According to rigid-ion Morse (force field), rhombohedral Sc$_{2}$ZnO$_{4}$ [R3m] (remark: without LO-TO splitting) has a highest zone-center phonon frequency of 882 cm-1. At the DFT (LDA) level, rhombohedral AgScSe$_{2}$ [R$\bar{3}$m] (remark: without LO-TO splitting) shows a highest zone-center phonon frequency of 242 cm-1. According to PET-OMat-S (machine-learned potential), Ga2Al2NSb3 [R3m] (remark: without LO-TO splitting) has a highest zone-center phonon frequency of 676 cm-1. At the DFT-r2SCAN level, cubic Zr$_{3}$TaC [Pm$\bar{3}$m] (in the unit cell of Ti$_{3}$TaC) (remark: without LO-TO splitting) shows a highest zone-center phonon frequency of 706 cm-1. At the DFT-PBEsol level, rhombohedral CdHg$_{6}$Te$_{7}$ [R3m] (remark: without LO-TO splitting) shows a highest zone-center phonon frequency of 149 cm-1. According to MACE-MPA-0 (machine-learned potential), anti-ReO3 cuprous nitride (+2.4% biaxial strain in (110), no Poisson relaxation) (remark: without LO-TO splitting) has a highest zone-center phonon frequency of 560 cm-1. As measured, Cu3N (cubic anti-ReO3, Pm-3m) has a highest zone-centre phonon of 629.1 cm⁻¹ (film, FTIR reflectivity and transmissivity). According to DFT-r2SCAN, hexagonal NbZr$_{2}$ [P6/mmm] (in the unit cell of HfZr$_{2}$) (remark: without LO-TO splitting) has a highest zone-center phonon frequency of 149 cm-1. According to DFT-r2SCAN, trigonal HgZn$_{2}$Te$_{3}$ [P3m1] (+1.2% shear, axes [1$\bar{1}$00] and [11$\bar{2}$0]) (remark: without LO-TO splitting) has a highest zone-center phonon frequency of 184 cm-1. At the r2SCAN+D3(BJ) level, monoclinic HfZrSnS$_{6}$ [Cm] (remark: without LO-TO splitting) shows a highest zone-center phonon frequency of 341 cm-1. According to rVV10, triclinic TaN$_{2}$F$_{4}$ [P$\bar{1}$] (uniaxial [001] strain of -3%) (remark: without LO-TO splitting) has a highest zone-center phonon frequency of 2320 cm-1. According to PET-MAD-S 1.6+D3(BJ) (machine-learned potential), TeO2 [Pmc21] (remark: without LO-TO splitting) has a highest zone-center phonon frequency of 796 cm-1. As measured, TeO2 (P41212) has a highest zone-centre phonon of 786 cm⁻¹ (at 85 K, by Raman scattering, on a single crystal). According to SevenNet-l3i5 (machine-learned potential), Cu3Ti-type Cu$_{3}$Sn (remark: without LO-TO splitting) has a highest zone-center phonon frequency of 211 cm-1. At the DFT-PBEsol level, rhombohedral BaPt$_{3}$ [R$\bar{3}$m] (uniaxial [11$\bar{2}$0] strain of -4.5%, laterally clamped) (remark: without LO-TO splitting) shows a highest zone-center phonon frequency of 213 cm-1. According to DFT-PBEsol, trigonal Mg$_{4}$CdZnO$_{6}$ [P$\bar{3}$m1] (remark: without LO-TO splitting) has a highest zone-center phonon frequency of 643 cm-1. At the DFT-PBEsol level, orthorhombic Hf$_{4}$Nb$_{4}$InGa [Cmmm] (remark: without LO-TO splitting) shows a highest zone-center phonon frequency of 223 cm-1. According to DFT-r2SCAN, K2AlInO4 [P2/m] (on the lattice of K2ScInO4) (remark: without LO-TO splitting) has a highest zone-center phonon frequency of 512 cm-1. According to MACE-MPA-0 (machine-learned potential), TiPtAg [P4/nmm] (remark: without LO-TO splitting) has a highest zone-center phonon frequency of 208 cm-1. According to DFT-r2SCAN, rhombohedral InGaZnO$_{4}$ (indium gallium zinc oxide) [R3m] (uniaxial [1$\bar{1}$00] strain of -1.5%) (remark: without LO-TO splitting) has a highest zone-center phonon frequency of 649 cm-1. At the DFT-PBEsol level, cubic ZnIr$_{2}$Se$_{4}$ [Fd$\bar{3}$m] (remark: without LO-TO splitting) shows a highest zone-center phonon frequency of 256 cm-1. According to DFT-r2SCAN, hexagonal Hf$_{2}$ScN [P6$_{3}$/mmc] (uniaxial [11$\bar{2}$0] strain of +2.4%) (remark: without LO-TO splitting) has a highest zone-center phonon frequency of 490 cm-1. At the DFT-PBEsol level, orthorhombic TaNbGe [Fmmm] (in the unit cell of TaNbSi) (remark: without LO-TO splitting) shows a highest zone-center phonon frequency of 338 cm-1. At the DFT-HSE06 level, monoclinic Mg$_{2}$SnHg$_{3}$Se$_{3}$Te$_{3}$ [Cm] (remark: without LO-TO splitting) shows a highest zone-center phonon frequency of 268 cm-1. According to DFT-HSE06, orthorhombic Al$_{5}$P$_{3}$O$_{3}$ [Pmm2] (remark: without LO-TO splitting) has a highest zone-center phonon frequency of 1087 cm-1. According to DFT-r2SCAN, trigonal RaMgPH [P3m1] (remark: without LO-TO splitting) has a highest zone-center phonon frequency of 1038 cm-1. At the PET-OMAD-S (machine-learned potential) level, cubic ZrMoW$_{4}$ [F$\bar{4}$3m] (remark: without LO-TO splitting) shows a highest zone-center phonon frequency of 289 cm-1. At the HISS level, trigonal InAl$_{3}$P$_{3}$As [P3m1] (in the unit cell of InGa$_{3}$P$_{3}$As) (remark: without LO-TO splitting) shows a highest zone-center phonon frequency of 477 cm-1. According to DFT-PBEsol, tetragonal Cd$_{3}$SnTe$_{4}$ [I$\bar{4}$2m] (remark: without LO-TO splitting) has a highest zone-center phonon frequency of 145 cm-1. According to SevenNet-0 (machine-learned potential), Ni5Al4Si [P4/mmm] (remark: without LO-TO splitting) has a highest zone-center phonon frequency of 320 cm-1. At the PET-OMAD-S (machine-learned potential) level, orthorhombic ZnGa$_{2}$SnN$_{4}$ [Pmm2] (remark: without LO-TO splitting) shows a highest zone-center phonon frequency of 668 cm-1. According to DFT-r2SCAN, monoclinic VMn$_{2}$ [C2/m] (in the unit cell of VMo$_{2}$) (remark: doubtful; without LO-TO splitting) has a highest zone-center phonon frequency of 274 cm-1. At the DFT-r2SCAN level, orthorhombic NaTl$_{3}$Br$_{4}$ [Cmmm] (uniaxial [010] strain of +2%) (remark: without LO-TO splitting) shows a highest zone-center phonon frequency of 116 cm-1. At the SevenNet-0 (machine-learned potential) level, trigonal B$_{3}$GaP$_{4}$ [P3m1] (remark: without LO-TO splitting) shows a highest zone-center phonon frequency of 671 cm-1.